Simulation summary

[r2SCAN] GaIn3P3Sb (Cm), -1.5% strain applied along the [010] axis: strain energy per atom = 1.719 meV per atom, uniaxial stress (tension positive) = -1.381 GPa
[HISS] CsCl-type AlRu, sheared by +3% between the [001] and [110] axes: density of electronic states g(E) within roughly 0.2 eV on either side of the Fermi level = 0.551 states/eV per atom, avg. Fermi velocity vF = 7.149 10⁵ m/s, strain energy per atom = 5.254 meV per atom, τ_shear = 4.151 GPa
[MGGAC] O3SrTi (Amm2) (remark: doubtful): reciprocal of the direction-averaged inverse hole effective mass = 1.155 mₑ
[HSE06] O2PbS2SrZn2 (P3m1), +1.2% strain applied along the [11-20] axis: calculated band gap = 3.30 eV
[HSE06] MgNa2S4Sn (I-42m): calculated band gap = 3.34 eV
[PBEsol] Mo5Ta2Ti (I4/mmm): single-crystal elastic constant C33 = 409.1 GPa, single-crystal elastic constant C44 = 68.05 GPa, polycrystalline Poisson's ratio ν (Hill average) = 0.342, polycrystalline longitudinal elastic wave velocity vl = 5.513 km s⁻¹, speed of sound (shear waves, polycrystal) = 2.703 km s⁻¹, elastic Debye temperature θD = 360.3 K
[r2SCAN+SOC] antiperovskite Ba3OSn (Pm-3m), at 2 GPa: mean atomic volume = 31.3 Å³ per atom [measured: Ba3OSn (Pm-3m) at ambient pressure: volume = 32.34 Å³/atom (diffraction)]
[PBEsol] O12Sc6W (R-3), biaxial ε∥ = +2.4%, (0001) plane: calculated smallest valence-to-conduction band gap at the same k-point = 3.190 eV